Computed values

We ran DFT-HSE06 on monoclinic Mn3BaS4 (space group P2/c) and found that its formation energy from the elements is -1.44 eV atom⁻¹.
When orthorhombic BaK3Cl5 (space group Pmm2) is calculated with DFT-r2SCAN, the magnetic moment is 0.00 μ_B/atom.
When tetragonal BiLiO2 (space group P4mm) is calculated with r2SCAN+rVV10, the theoretical E_gap is 1.85 eV.
When tetragonal AlMn3 (space group I4/mmm) is calculated with DFT-r2SCAN, the formation energy from the elements is -0.19 eV atom⁻¹.
When orthorhombic Al3B2 (space group Cmmm) is calculated with DFT-r2SCAN, the V/N is 11.2 Å³/atom.
When trigonal Mn3Na4SiO7 (space group P3) is calculated with r2SCAN+U, the modulus of rigidity (G) is 20 GPa and the Young's modulus (Y) is 52 GPa.
When HgZn3Se3S (space group Cm) is calculated with r2SCAN+rVV10, the formation energy from the elements is -0.69 eV atom⁻¹.
We ran r2SCAN+rVV10 on triclinic GaGeCO6 (space group P-1) and found that its formation energy from the elements is -1.65 eV atom⁻¹.
When monoclinic CoLiF4 (space group P21/c) is calculated with DFT-r2SCAN, the magnetic moment is 0.00 μ_B/atom.
When hexagonal Mo2AlFeNa2O10 (space group P-6m2) is calculated with r2SCAN+U, the magnetic moment is 0.00 μ_B/atom.
We ran DFT-r2SCAN on monoclinic Pd5C3Bi (space group C2) and found that its ρ_calc is 10.01 g/cm3, its energy relative to competing phases is 29 meV atom⁻¹, its atomization energy per atom is 5.17 eV atom⁻¹ and its total density of states (TDOS) at EF is 0.40 per eV per atom.
When triclinic GeWTe3 (space group P-1) is calculated with r2SCAN+rVV10, the V/N is 27.1 Å³/atom.
When monoclinic WTi3N6 (space group Cm) is calculated with DFT-r2SCAN, the magnetic moment is 0.00 μ_B/atom.
We ran r2SCAN+rVV10 on triclinic IrInFeS5 (space group P-1) and found that its V/N is 18.6 Å³/atom.
When monoclinic VSnYS5 (space group P21/m) is calculated with r2SCAN+rVV10, the formation energy from the elements is -1.29 eV atom⁻¹.
We ran DFT-r2SCAN on rhombohedral MnRe4 (space group R-3m) and found that its formation energy from the elements is 0.03 eV atom⁻¹.
We ran r2SCAN+rVV10 on tetragonal Be3Sb2P4 (space group I-4m2) and found that its ρ_calc is 3.85 g/cm3, its energy relative to competing phases is 121 meV atom⁻¹ and its atomization energy per atom is 3.66 eV atom⁻¹.
When SrGa2BiAs (space group C2/m) is calculated with r2SCAN+rVV10, the formation energy from the elements is -0.57 eV atom⁻¹.
When hexagonal AuTa5C4 (space group P63/mmc) is calculated with DFT-r2SCAN, the ρ_calc is 15.17 g/cm3, the energy relative to competing phases is 39 meV atom⁻¹, the atomization energy per atom is 7.97 eV atom⁻¹ and the total density of states (TDOS) at EF is 0.49 per eV per atom.
We ran DFT-r2SCAN on hexagonal Co2GeAs (space group P-6m2) and found that its ρ_calc is 8.05 g/cm3, its energy relative to competing phases is 248 meV atom⁻¹, its atomization energy per atom is 3.97 eV atom⁻¹ and its total density of states (TDOS) at EF is 0.56 per eV per atom.
When AuCs (CsCl type, Pm-3m) is measured, the optical gap is 2.6 eV (298 K). When orthorhombic AuCs (space group Cmcm) (ISPIN = 1) is calculated with DFT-r2SCAN, the theoretical E_gap is 0.44 eV.
Measurements on Al2SiO5 (Pnma) find a band gap of 9.1 eV (single crystal, XPS valence edge plus core-level electron energy loss onset). We ran an optimally tuned hybrid on sillimanite (Al2SiO5) (space group Pnma) and found that its theoretical E_gap is 9.09 eV.
When orthorhombic BiSb (space group Pmma) is calculated with r2SCAN+D4, the formation energy from the elements is 0.01 eV atom⁻¹.
We ran r2SCAN+rVV10 on rhombohedral AuGeP (space group R3m) and found that its modulus of rigidity (G) is 37 GPa and its Young's modulus (Y) is 97 GPa.